Calculated properties

VAuO2 (R-3m) (AFM, alternating (0001) planes) was studied in PBE+D3(BJ), where its volume equals 13.4 Å³/atom. Zn2SrN2 (P-3m1) was studied in PBE+D3(BJ), where its volume equals 13.5 Å³/atom. AlRu2Ti (P4/mmm) was studied in r2SCAN, where its volume equals 13.9 Å³/atom. Within LDA, 1T-titanium(IV) selenide is found to have a volume of 19.7 Å³/atom. In experiments on TiSe2 (P-3m1), the volume is 21.60 Å³/atom (diffraction). 4H-carborundum (at a pressure of 10 GPa) was studied in vdW-DF, where its volume equals 10.3 Å³/atom. In experiments on SiC (R3m) at ambient pressure, the volume is 10.33 Å³/atom (diffraction). Ni3Co3Fe2 (P4mm) was studied in r2SCAN, where its volume equals 10.9 Å³/atom. Within PET-OMAD-S (machine-learned potential), ε-Cu3Sn (Pmmn) (+0.75% biaxial strain in the (001) plane) is found to have a volume of 13.9 Å³/atom. When unstrained Cu3Sn (Pmmn) is measured, the volume is 14.05 Å³/atom (diffraction). HfCaO2S (P4/mmm) (at a pressure of 6 GPa) was studied in SevenNet-l3i5 (machine-learned potential), where its volume equals 16.3 Å³/atom. InB5P6 (P-62m) was studied in GFN1-xTB (tight binding), where its volume equals 17.3 Å³/atom. Within PBE, BiSbSeTe2 (Imm2) (+0.75% axial strain in the [100] direction) is found to have a volume of 31.4 Å³/atom. Within PET-OMAD-S (machine-learned potential), Ag4Au (R-3m) is found to have a volume of 16.7 Å³/atom. ordered Sn0.5Ge0.5 (I-4m2) (at a pressure of 4 GPa) was studied in LDA, where its volume equals 21.4 Å³/atom. ScLaO3 (R3c) was studied in vdW-DF-C09 (remark: doubtful), where its volume equals 13.1 Å³/atom. Experiment gives ScLaO3 (Pnma) a volume of 13.31 Å³/atom (diffraction). Pb4GeSeTe4 (R3m) (-0.8% equibiaxial strain in (0001)) was studied in PBEsol, where its volume equals 30.6 Å³/atom. cubic strontium zirconium oxide (+2% equibiaxial strain in (111)) was studied in WC, where its volume equals 14.5 Å³/atom. Experiment gives unstrained SrZrO3 (Pnma) a volume of 13.79 Å³/atom (diffraction). Within PBE, zirconium orthogermanate (Cmmm) is found to have a volume of 11.5 Å³/atom. When ZrGeO4 (I41/a) is measured, the volume is 10.41 Å³/atom (diffraction). copper monoxide (P6_3mc) was studied in r2SCAN, where its volume equals 11.1 Å³/atom. In the lab, CuO (C2/c) shows a volume of 10.13 Å³/atom (diffraction). Os3LuB2 (P6/mmm) was studied in PBE, where its volume equals 13.3 Å³/atom. Experimentally, it has a volume of 13.16 Å³/atom (diffraction). Within LDA, AlGa2AsSb2 (P3m1) (+1.5% equibiaxial strain in (0001)) is found to have a volume of 26.7 Å³/atom. Within LDA, BiScAl2O6 (I-42m) (at 8 GPa) is found to have a volume of 9.4 Å³/atom. Within PET-MAD-S 1.6+D3(BJ) (machine-learned potential), PbSnBa2O6 (Fm-3m) is found to have a volume of 14.9 Å³/atom. Hf2ZrCN (R3m) was studied in PET-MAD-S 1.6 (machine-learned potential), where its volume equals 14.7 Å³/atom. Within non-SCC DFTB (tight binding), low quartz (silicon(IV) oxide) (+2% equibiaxial strain in (0001)) is found to have a volume of 12.8 Å³/atom. Experiment gives unstrained SiO2 (P3121) a volume of 12.58 Å³/atom (diffraction). rutile germanium oxide (P4_2/mnm) (+1% equibiaxial strain in (001)) was studied in PBEsol+D3(BJ), where its volume equals 9.5 Å³/atom. When unstrained GeO2 (P42/mnm) is measured, the volume is 9.20 Å³/atom (diffraction).